First-principles data

compound & symmetry & case & method & remark & result & expt. \\
\hline
L10 FeNi & P4/mmm & at 4 GPa & EAM (force field) & without LO-TO splitting & highest phonon wavenumber at q = 0 (without LO–TO splitting) 533 cm-1 & - \\
YCoZn4 & F-43m & at 5 GPa & r2SCAN & - & calculated lowest direct band-gap energy E$_{dir}$ 0.794 eV & - \\
tetragonal Mn$_2$C & I4/mcm & - & LDA & - & average DOS within approximately ±0.2 eV of the Fermi level 1.235 states/eV per atom; spin polarization near the Fermi level 4.16 %; maximum site-projected spin moment 0.429 Bohr magnetons & - \\
Ba3SrAu2O & C2/m & +0.5% uniaxial strain along [010] & MACE-MPA-0 (machine-learned potential) & - & mean atomic volume 33 Å^3/atom & - \\
hexagonal Ba$_5$Ga$_5$Sn & P$\bar{6}$m2 & +3.6% biaxial strain in the (0001) plane & PBEsol & doubtful & strain energy per atom 13.32 meV atom⁻¹ & - \\
monoclinic ordered Ga$_{0.75}$Al$_{0.25}$P & Cm & - & PBEsol+D3 & doubtful: it includes the strain energy of another functional's geometry & formation energy -0.4 eV per atom & - \\
tetragonal PdAu$_6$Sn & I4/mmm & - & r2SCAN & - & average DOS within approximately ±0.2 eV of the Fermi level 0.250 states/eV per atom & - \\
tetragonal Zr$_2$N$_2$O & I4/mmm & +2% biaxial strain in the (100) plane & PET-OMat-S (machine-learned potential) & - & strain energy per atom 7.138 meV atom⁻¹; mean in-plane stress σ$_∥$ (positive = tensile) 3.252 GPa & - \\
tetragonal CoPtNi$_2$Ge$_2$ & P4mm & on the lattice of PdPtNi2Ge2 & SCAN+rVV10 & - & average DOS within approximately ±0.2 eV of the Fermi level 0.295 states/eV per atom; spin polarization near the Fermi level -17.30 %; maximum site-projected spin moment 1.408 Bohr magnetons & - \\
β-TaNO & - & - & PBEsol & - & calculated lowest direct band-gap energy E$_{dir}$ 2.118 eV & smallest direct gap 2.67 eV (powder, optical) \\
Cr5Se4 & I4/m & - & r2SCAN & doubtful: a missing or small moment may come from starting with too little spin, or none & formation energy -0.2 eV per atom & - \\
ramsdellite TiO$_2$ & - & -1% biaxial strain in the (100) plane & SevenNet-0 (machine-learned potential) & - & strain energy per atom 1.449 meV atom⁻¹; mean in-plane stress σ$_∥$ (positive = tensile) -1.941 GPa & - \\
Fe2Si & P-3m1 & -1% biaxial strain in the (0001) plane & MS1 & doubtful & average DOS within approximately ±0.2 eV of the Fermi level 0.252 states/eV per atom; spin polarization near the Fermi level 97.43 %; maximum site-projected spin moment 2.669 Bohr magnetons & - \\
orthorhombic NbIr$_2$Rh & Cmcm & - & MACE-MPA-0 (machine-learned potential) & - & lowest optical phonon frequency at Γ (imaginary shown as negative) 96.13 cm-1 & - \\
rhombohedral ordered PbS$_{0.5}$Te$_{0.5}$ & R3m & -0.5% biaxial strain in the (0001) plane & r2SCAN & - & out-of-plane strain ε$_⊥$ for the (0001) orientation 0.530 % & - \\
cubic NaTaO3 & Pm-3m & - & PET-OMat-S (machine-learned potential) & - & mean atomic volume 13 Å^3/atom & volume 12.15 Å³/atom (diffraction) \\